Simulation summary

With r2SCAN, we obtain for Ga3O6Sc in Cm, #8 an enthalpy of formation of -2.46 eV per atom.
With PBEsol, we obtain for Au2KNaO2Rb4 in P4/mmm, #123 (-3% (001) biaxial strain) a strain energy of 8.676 meV atom⁻¹ and an average of the two in-plane principal stresses (tension taken as positive) of -1.589 GPa.
Calculations on PbCaTi2O6 in R3m (-3% biaxial strain in the (0001) plane) with revPBE yield an average volume per atom of 12.2 Å³ per atom.
In the lab, unstrained InSe (gamma (layered), R3m) shows a highest zone-centre phonon of 227 cm⁻¹ (Raman). Calculations on monoclinic indium(II) selenide in C2/m, #12 (ε = +2.25% along [010], all other strain components zero) with PBE+D3 (remark: without LO-TO splitting) yield a maximum zone-center phonon frequency (no LO-TO splitting) of 209 cm⁻¹.
Calculations on C2SiTa in P3m1, #156 with PBE yield an elastic constant C33 of 398.2 GPa, an elastic constant C44 of 50.58 GPa, a polycrystalline Poisson's ratio ν (Hill average) of 0.308, a speed of sound (longitudinal, polycrystalline) of 6.414 km s⁻¹, an aggregate shear-wave velocity VS of 3.375 km s⁻¹ and a θD^el of 485.8 K.
With PBE+D2, we obtain for S4Se2V3 in P-3m1, #164 (remark: doubtful) an electronic density of states near the Fermi level (within about 0.2 eV) of 0.750 states/eV per atom.
Experimentally, FePSe3 (rhombohedral, R-3) at ambient pressure has an optical gap of 1.3 eV. Calculations on FePSe3 in R-3, #148 (under 6 GPa pressure) with PBEsol (remark: doubtful) yield a calculated bandgap energy of 0.00 eV.
Calculations on Al4MoTi in F222, #22 with PBE yield a cell length a of 5.029 angstrom, a lattice parameter b of 8.366 angstrom, a lattice parameter c of 9.131 angstrom, a density of 4.352 g/cm³ and an average nearest-neighbor distance of 2.693 angstrom.
With LDA, we obtain for niobium(II) oxide (NbO) in Pm-3m, #221 an electronic density of states near the Fermi level (within about 0.2 eV) of 0.380 states/eV per atom.
With PBE, we obtain for zirconium(IV) silicate (ZrSiO4) in P2/c, #13 an average Si-site bond length (6 nearest neighbors) of 1.845 angstrom.
Calculations on Hf3O8Si in P2/m, #10 with PBEsol yield a CBM effective mass of 0.61 m0.
Calculations on BiScSe2Te in R3m, #160 with PET-OMat-S+D3(BJ) (machine-learned potential) (remark: without LO-TO splitting) yield a maximum zone-center phonon frequency (no LO-TO splitting) of 242 cm⁻¹.